[DFT (r2SCAN)] Ca₂ZnGe₂O₇ (P-42₁m): formation enthalpy = -2.36 eV atom⁻¹
[r2SCAN+rVV10] Rb₃MoOCl₄ (P4/mmm): cell volume per atom = 23.8 Å3/atom
[DFT-PBE] LiSrAlF₆ (LiSAF) (P-31c): cell volume per atom = 13.2 Å3/atom
[DFT-PBE] Ti₄As₃ (I-43d): calculated energy band gap = 0.00 eV
[DFT (r2SCAN)] Sc₂PtSn₂ (Immm) (remark: the magnetic order is undecided): largest atomic magnetic moment = 0.12 Bohr magnetons, saturation magnetisation μ_0M_s = 0.05 T, magnitude of the spin polarisation of the Fermi-level density of states = 8 %, min(E_non-FM) − E_FM = 2 meV per magnetic atom
[DFT-PBE] V₂Rh₄GeAs (P4/mmm): magnetic moment = 0.00 μ_B/atom
[DFT (r2SCAN)] KPd3BiS2 (R-3m): cell volume per atom = 22.3 Å3/atom
[DFT (r2SCAN)] NaUN₂ (C2/c): calculated energy band gap = 0.98 eV
[hybrid DFT (HSE06)] LiCuAl₂Se₄ (Pc): calculated energy band gap = 3.07 eV
[DFT-PBE] Cs₂HfP₂ (Ibam): formation enthalpy = -0.71 eV atom⁻¹
[DFT (r2SCAN)] LiWO₂ (P-1): cell volume per atom = 9.3 Å3/atom
[DFT (r2SCAN)] CsTi₂Te₃ (P4/mmm): cell volume per atom = 35.3 Å3/atom
[r2SCAN with independent particles and HSE06's gap, at long wavelengths] EuSiF6 (R-3m), gap: HSE06, wavelength: 589, thickness: 500: zero-frequency IPA refractive index n(0) = 1.49, static birefringence Δn (IPA) = 0.017
[DFT (r2SCAN)] KIr₂As₂ (I4/mmm): modulus of elasticity in shear = 36 GPa, Young's modulus of elasticity = 90 GPa
[DFT (r2SCAN)] V₃W₂Os₃ (Pm): magnetic moment = 0.00 μ_B/atom
[hybrid DFT (HSE06)] beta-Fe₂O(PO₄): crystal density = 4.13 g/cm^3 [measured: Fe2O(PO4) (Pnma): density = 4.18 g/cm³ (single crystal, direct density measurement)]
[hybrid DFT (HSE06)] Lu2NiMnO6 (P21/c): Heyd–Scuseria–Ernzerhof (HSE06) energy gap E_g = 3.15 eV [measured: band gap = 1.56 eV (UV-visible absorption)]
[DFT-PBE] SrB₂O₃F₂ (P2₁): crystal density = 3.93 g/cm^3, formation energy ΔE_cp relative to the most competing phases = 17 meV atom⁻¹, cohesive energy = 6.16 eV atom⁻¹
[DFT (r2SCAN)] FeO (iron(II) oxide) (P4₂/mmc): current spin polarization along the optimal direction = 69 %, maximum altermagnetic splitting ΔE_max = 1.50 eV, mean altermagnetic band splitting = 0.507 eV, E(lowest non-altermagnetic order) − E(lowest altermagnetic order) = 45.0 meV per magnetic atom
[DFT (r2SCAN)] YRh₆SnB₂ (Fm-3m): formation enthalpy = -0.61 eV atom⁻¹
[r2SCAN+U] La2NiPtO6 (R-3): formation enthalpy = -2.45 eV atom⁻¹
[DFT (r2SCAN)] Pd₆Bi₃Sb (Pmm2): crystal density = 11.59 g/cm^3, formation energy ΔE_cp relative to the most competing phases = 62 meV atom⁻¹, cohesive energy = 3.69 eV atom⁻¹, N(E_F) = 0.41 per eV per atom
[DFT (r2SCAN)] VRuAs (P4/nmm): magnetic moment = 0.00 μ_B/atom
[DFT (r2SCAN)] CoMnS₂ (R3m): magnetic moment = 0.00 μ_B/atom
[r2SCAN+rVV10] CsAgCu₂Te₂ (C2/m): calculated energy band gap = 0.59 eV
[DFT-PBE] TlFe(SeO₃)₂ (R3): crystal density = 4.77 g/cm^3, formation energy ΔE_cp relative to the most competing phases = 10 meV atom⁻¹, cohesive energy = 3.99 eV atom⁻¹
[hybrid DFT (HSE06)] ScZrBi (I4/mmm): calculated energy band gap = 0.00 eV
[DFT-PBE] Hg₂CdSe₂Cl₂ (I2₁2₁2₁): formation enthalpy = -0.61 eV atom⁻¹
[DFT (r2SCAN)] NiPd₃Zn (Cmmm): cell volume per atom = 13.8 Å3/atom
[r2SCAN+U+rVV10] Sr₂FeO₃Cl (P4/nmm): magnetic moment = 0.00 μ_B/atom
[DFT (r2SCAN)] AcF₃ (actinium fluoride) (P6₃/m): cell volume per atom = 18.6 Å3/atom
[DFT (r2SCAN)] NaCoSi (P4/nmm): magnetic moment = 0.00 μ_B/atom